DFT results

Be₂C (Fm3̄m) by r2SCAN+rVV10 → atomic volume 6.7 Å3/atom; vs experimental value: volume 6.77 Å³/atom (diffraction)
rock-salt ScS (Fm-3m) by PBEsol → bulk modulus B 111 GPa
vacancy-ordered double perovskite Cs2SnCl6 (Fm-3m), +1% biaxial strain in the (001) plane, other dimensions held by PBEsol → calculated band gap 2.63 eV; vs experimental value: unstrained Cs2SnCl6 (vacancy-ordered double perovskite, Fm-3m): band gap 3.9 eV
fluorite CdF₂ by PBEsol → calculated band gap 2.92 eV; vs experimental value: band gap 8.0 eV (approximate value)
ZrTa₂C₃ (P3̄m1) by PET-OMat-S (machine-learned potential) → atomic volume 11.8 Å3/atom
rock-salt InSb by PBE → atomic volume 28.8 Å3/atom; vs experimental value: InSb (F-43m): volume 33.98 Å³/atom (diffraction)
ordered Na₀.₇₅Li₀.₂₅ (Fm3̄m) by PBEsol → atomic volume 32.3 Å3/atom
defect chalcopyrite HgGa₂S₄ (I4̄) by PBEsol → reciprocal of the direction-averaged inverse hole effective mass 0.379 mₑ, G_H 22.89 GPa, Hill Young's modulus E_H 57.94 GPa, C11 59.30 GPa, C12 27.57 GPa
TaP (I4₁md), pressurized to 8 GPa by PBEsol → G_H 129.6 GPa, Hill Young's modulus E_H 331.9 GPa, C11 413.3 GPa, C12 216.8 GPa, C13 175.2 GPa, C33 333.2 GPa
rock-salt CaTe (Fm-3m), -3% biaxial strain in the (111) plane by PBEsol → G_H 27.54 GPa, Hill Young's modulus E_H 69.06 GPa, ΔE vs. the undeformed cell 12.95 meV per atom, average in-plane stress (tensile positive) -2.281 GPa, Poisson's ratio (Voigt–Reuss–Hill average) 0.254
rock-salt LaTe, -4.5% (111) biaxial strain, out-of-plane dimension fixed by PBEsol → basal-plane resistivity scaling figure of merit (ρ_0λ) 13.49 10⁻¹⁶ Ω m², ρ × λ parallel to the c axis 13.17 10⁻¹⁶ Ω m², ΔE vs. the undeformed cell 58.27 meV per atom, average in-plane stress (tensile positive) -7.043 GPa
TaTiCo6 (P-6m2) by EAM (force field) → bulk modulus B 186 GPa
Pd, +1.5% (001) biaxial strain by PBEsol → atomic volume 14.6 Å3/atom; vs experimental value: unstrained Pd (Fm-3m): volume 14.75 Å³/atom (diffraction)
ordered In₀.₅Al₀.₅P (P4̄m2), in the unit cell of GaAlP₂ by WC → calculated band gap 1.26 eV; vs experimental value: In0.5Al0.5P (alloy, F-43m): smallest direct gap 2.69 eV (film, 5 K)
TaVSi (P3m1) by PET-MAD-S 1.6 (machine-learned potential) → atomic volume 15.6 Å3/atom
ZrNb2B6 (R-3m) by PBE → atomic volume 9.6 Å3/atom
HfZrNb₂N₄ (P6̄m2) by r2SCAN → softest optical mode frequency at q = 0 (negative if unstable) 85.11 cm-1
NaInO2 (R-3m), -1.5% uniaxial strain along [0001] by SevenNet-0 (machine-learned potential) → ΔE vs. the undeformed cell 1.181 meV per atom, uniaxial stress (tension positive) -1.950 GPa
MgCN2 (R-3m) by PBE → reciprocal of the direction-averaged inverse hole effective mass 1.248 mₑ
Ga₃InN (Pm3̄m) by PBE → atomic volume 17.8 Å3/atom
ordered CuI₀.₇₅Cl₀.₂₅ (P4̄3m) by GFN1-xTB (tight binding) → atomic volume 27.4 Å3/atom
SrGaSiH (P3m1) by PW91 → atomic volume 19.2 Å3/atom; vs experimental value: volume 19.00 Å³/atom (diffraction)
bcc Ta, +0.5% (001) biaxial strain by PBEsol → near-Fermi-level density of states (DOS, window half-width ≈ 0.2 eV) 1.311 states/eV per atom, avg. Fermi velocity v_F 6.111 10⁵ m/s, Drude plasma energy ħω_p averaged over directions 9.054 eV, in-plane Drude plasma frequency 9.015 eV, unscreened plasma frequency along c 9.133 eV, direction-averaged resistivity scaling figure of merit (ρ_0λ) 4.153 10⁻¹⁶ Ω m²; vs experimental value: unstrained Ta (Im-3m): plasma energy 7.2 eV (295 K, Drude fit), plasma energy 6.2 eV
B1 CaS, uniaxially strained by +2.4% along [001] by PBE → reciprocal of the direction-averaged inverse hole effective mass 0.503 mₑ, ΔE vs. the undeformed cell 4.505 meV per atom, uniaxial stress (tension positive) 2.481 GPa